Simulation summary

vdW-DF-cx+U run on VO2 in Fm-3m finished: magnetization M = 0.33 Bohr magnetons per atom
PBEsol run on Hf2ZrCN2 in C2/m, C2/m order finished: enthalpy of formation = -1.70 eV per atom
PBE+D3(BJ) run on Ta3WS8 in Imm2, +1.2% biaxial strain in the (010) plane finished: cell length a = 3.308 angstrom, lattice parameter b = 23.39 angstrom, unit-cell parameter c = 5.731 angstrom, crystal density = 7.363 g/cm^3, ⟨dNN⟩ = 2.452 angstrom, minimum first-shell coordination distance d_min of S = 2.428 angstrom
PBE run on MnCoNi6 in Pmm2, +4.5% uniaxial strain along [001] finished: DOS near EF (about ±0.2 eV) = 1.145 states/eV per atom, spin polarisation in the vicinity of the Fermi level = -63.70 %, largest on-site spin moment = 3.289 Bohr magnetons, energy relative to the unstrained structure = 14.56 meV/atom, σ (uniaxial, tension positive) = 9.116 GPa
LDA+U run on titanium orthosilicate (TiSiO4) in Cmmm finished: electron effective mass = 0.87 m_e
r²SCAN run on NiMo2 in Fm-3m finished: V/N = 15.6 A^3/atom
PBEsol run on lithium nickel dioxide (LiNiO2) in P-4m2 finished: crystal density = 4.149 g/cm^3, ⟨dNN⟩ = 1.846 angstrom, cell length a = 2.718 angstrom, unit-cell parameter c = 10.58 angstrom, average nearest-neighbor distance at the 4-coordinate Li site = 1.963 angstrom; vs observed: LiNiO2 (R-3m): density 4.78 g/cm³
PET-OMat-S (machine-learned potential) run on D022 niobium trialuminide, +2.25% shear strain between [110] and [001] finished: energy relative to the unstrained structure = 2.508 meV/atom, shear stress component = 2.211 GPa
PBE run on NiAs-type molybdenum mononitride, -2.25% biaxial strain in the (11-20) plane finished: DOS near EF (about ±0.2 eV) = 0.460 states/eV per atom, average vF = 6.904 10⁵ m/s, energy relative to the unstrained structure = 23.93 meV/atom, mean in-plane stress (negative in compression) = -17.32 GPa
PBE run on HfTiS2Se2, two-dimensional structure, +2.4% uniaxial strain along a shortest lattice vector finished: energy relative to the unstrained structure = 3.951 meV/atom, σ2D (uniaxial, tensile positive) = 1.524 N/m
SevenNet-l3i5 (machine-learned potential) run on BaPbSn2O6 in P4/mmm finished: V/N = 14.4 A^3/atom
r2SCAN+D3(BJ) run on Mo4SSe7 in Pm, -2% uniaxial strain along [100] finished: V/N = 19.9 A^3/atom
revPBE run on SiC in Pmm2, +2.4% biaxial strain in the (010) plane finished: DOS near EF (about ±0.2 eV) = 0.145 states/eV per atom
PBE run on NaGdGa6 in P4/mmm, -4.5% biaxial strain in the (110) plane finished: magnetization M = 0.88 Bohr magnetons per atom
SevenNet-0 (machine-learned potential) run on Hg6Se5Te in P3m1 finished: V/N = 31.9 A^3/atom
r²SCAN run on HgZn3S2Se2 in Cm finished: computed minimum direct band gap = 0.924 eV
HSE06@PBE run on CdSiMoO6 in P312, +1.2% uniaxial strain along [1-100] finished: computed energy band gap = 3.58 eV
PBE run on GeZr2O6 in C2, +1% uniaxial strain along [001] finished: electron effective mass = 0.72 m_e
r²SCAN run on zirconium(IV) molybdate (ZrMo2O8), two-dimensional structure, +1% biaxial strain in its plane finished: ionisation energy = 9.16 eV
EAM (force field) run on FePtNi2 in P4mm finished: V/N = 11.7 A^3/atom
HSEsol run on La2FeVS6 in Fm-3m finished: largest on-site spin moment = 3.643 Bohr magnetons
PET-OMat-S (machine-learned potential) run on Ni3Pb2S2 in R-3m, -2% biaxial strain in the (0001) plane finished: V/N = 17.8 A^3/atom; vs observed: unstrained Ni3Pb2S2 (R-3m): volume 17.51 Å³/atom (diffraction)
PW91 run on B2 MnZn, +1.6% biaxial strain in the (001) plane finished: DOS near EF (about ±0.4 eV) = 0.619 states/eV per atom, largest on-site spin moment = 3.358 Bohr magnetons; vs observed: unstrained Mn0.50Zn0.50 (alloy, β1, CsCl type, Pm-3m): ordered moment 3.4 μB (for Mn, canted, total Mn moment, neutron diffraction)
PBE run on IrMnCoSi in F-43m (remark: doubtful) finished: DOS near EF (about ±0.2 eV) = 0.254 states/eV per atom, spin polarisation in the vicinity of the Fermi level = 99.74 %